Calculated properties

Crystal & Symmetry & System & Method & V/N [Å³ per atom] & experiment \\
\hline
L12 CrNi$_3$ & Pm$\bar{3}$m, #221 & - & HSEsol & 11.3 & - \\
Sb2Se2Te & R3m & -2.4% uniaxial strain along [1-100] & SevenNet-l3i5+D3(BJ) (machine-learned potential) & 27.6 & unstrained Sb2Se2Te (R3m): volume 28.79 Å³/atom (diffraction) \\
BeMgS$_4$Zn$_2$ & P3m1, #156 & - & PET-OMat-S (machine-learned potential) & 19.5 & - \\
CuSe$_2$ & P6$_3$/mmc, #194 & - & r2SCAN+SOC & 20.7 & CuSe2 (Pnnm): volume 19.43 Å³/atom (diffraction) \\